First-principles data

| Formula | Symmetry | System | Theory | Remark | Result | observed |
|---|---|---|---|---|---|---|
| hexagonal Na6BiP | P-6m2, No. 187 | (1,1) superlattice | PET-OMat-S (machine-learned potential) | - | arithmetic mean of the Voigt and Reuss shear moduli 9.76 GPa; Young's modulus (Voigt–Reuss–Hill average) 25.03 GPa; maximum phonon frequency at Γ (simulation cell) 206.8 1/cm | - |
| Zr4S4SeTe3 | Cm | - | r²SCAN | doubtful: it includes the strain energy of another functional's geometry | heat of formation -1.46 eV/atom | - |
| WSSe | - | 2D sheet, 2L, θ = 180°, S atop W | HSE | - | calculated band gap 1.58 eV | - |
| monoclinic CuNiInSb | P21, No. 4 | (2,2) superlattice | LDA | - | volume 16.6 Å3/atom | - |
| L10 NiPd | - | (1,1) superlattice | MEAM (force field) | - | incompressibility 188 GPa | - |
| CaCl2 | - | sheet, two layers, turned 180°, Cl over Cl | PBEsol+D3(BJ) | - | calculated band gap 5.46 eV | - |
| hexagonal NiFe | P-6m2, No. 187 | - | PW91 | - | density of states within about 0.4 eV of the Fermi energy 1.044 states/eV per atom; DOS spin polarization near EF -43.66 %; maximum spin magnetic moment on a single atom 2.472 Bohr magnetons | NiFe (alloy, Fm-3m): ordered moment = 2.6 μB (for Fe, neutron diffuse scattering) |
| trigonal ZrWSSe3 | P3m1, No. 156 | (4,4) superlattice | optB88-vdW | doubtful: it includes the strain energy of another functional's geometry | heat of formation -0.93 eV/atom | - |
| monoclinic SnTeSe | C2/m, No. 12 | - | PBE+D3(BJ) | - | heat of formation -0.24 eV/atom | - |
| Zn2C2Co3Ni3 | R-3m | 2 + 2 superlattice | GGA-PBE | - | volume 10.5 Å3/atom | - |
| trigonal MoWSe2Te2 | P3m1, No. 156 | (2,2) superlattice | HSE06@PBE | - | calculated band gap 1.09 eV | - |
| MoTe2 | - | 2D sheet, parallel-stacked bilayer, Te on top of Te | LDA | - | bilayer E_bind per unit area 0.104 J/m² | - |
| monoclinic ordered In0.75Al0.25P | Cm, No. 8 | - | PBE0@PBE | - | calculated band gap 2.60 eV | In0.75Al0.25P (alloy, P63mc): band gap = 2.05 eV (nanostructure, 300 K, cathodoluminescence) |
| tetragonal NiVPt | P4/nmm, No. 129 | (1,1) superlattice | LAK | - | net magnetic moment μ 0.39 μB per atom | - |
| FeNiB2 | Amm2 | - | SCAN | doubtful: it includes the strain energy of another functional's geometry | heat of formation -0.28 eV/atom | - |
| hexagonal AgAuYTlO4 | P-6m2, No. 187 | (2,2) superlattice | SevenNet-0 (machine-learned potential) | - | heat of formation -1.39 eV/atom | - |